When Al₃Cu₂Ir (Fmm2) is calculated with revPBE, the calculated band gap is 0.0 eV. We ran DFT (PBEsol) on ZrVCo₄Si₄ (C2/m) and found that its cell volume per atom is 13 Å³/atom. We ran PBE+D3 on indium monotelluride (R3m) and found that its cell volume per atom is 37 Å³/atom. When InTe (Fm-3m) is measured, the volume is 29.22 Å³/atom (diffraction). We ran PET-OMat-S (machine-learned potential) on GeHf₂N₄ (Pm) (remark: without LO-TO splitting) and found that its highest optical phonon frequency at Γ is 859 cm-1. We ran PBE+D4 on phosphorus (Cmce) ((010) plane strained biaxially by +2.4%) and found that its DOS within ~0.2 eV of EF is 0.037 states/eV per atom, its strain energy per atom is 10.32 meV per atom and its mean biaxial stress (tension positive) is 3.566 GPa. When defect chalcopyrite cadmium gallium telluride ((001) plane strained biaxially by +2.4%) is calculated with DFT (PBEsol), the strain energy per atom is 3.626 meV per atom and the mean biaxial stress (tension positive) is 0.778 GPa. We ran r2SCAN meta-GGA on Sn₅SrBa₄O₁₅ (P4/mmm) and found that its unit-cell edge length a is 4.122 Å, its c-axis lattice parameter is 20.61 Å, its theoretical density is 6.975 g cm⁻³ and its mean NN distance is 2.226 Å. We ran DFT (PBEsol) on Hg2Zn3S4Se (R3m) and found that its theoretical density is 6.005 g cm⁻³, its mean NN distance is 2.372 Å, its unit-cell edge length a is 3.959 Å, its c-axis lattice parameter is 49.17 Å and its average distance from the Hg site to its 4 nearest neighbors is 2.528 Å. When L12 Pd3Fe (Pm-3m) is calculated with DFT (PBEsol), the DOS within ~0.2 eV of EF is 0.862 states/eV per atom, the ⟨vF⟩ is 2.782 10⁵ m/s, the electron spin polarization in an energy window around EF is -48.17 % and the max. atomic spin moment ms is 3.324 μ_B. Experimentally, it has an ordered moment of 3 μB (for Fe, neutron diffraction). When Nb₂ZrHfO₈ (P4̄m2) ((001) plane strained biaxially by +2%) is calculated with MS2 (remark: doubtful: the average over energy may be far from the value at the Fermi level itself, and can even change the other way), the DOS within ~0.4 eV of EF is 0.497 states/eV per atom. When Ge₂Sb₂SeTe₄ (Cm) is calculated with r²SCAN+rVV10, the cell volume per atom is 30 Å³/atom. We ran DFT (PBEsol) on VPt3 (Pm-3m) (on the lattice of VZn3) and found that its DOS within ~0.2 eV of EF is 0.937 states/eV per atom, its ⟨vF⟩ is 2.994 10⁵ m/s, its electron spin polarization in an energy window around EF is 70.46 % and its max. atomic spin moment ms is 1.276 μ_B. In the lab, unstrained VPt3 (phase not stated) shows an ordered moment of 1 μB (for V, 1.7 K, atomically ordered).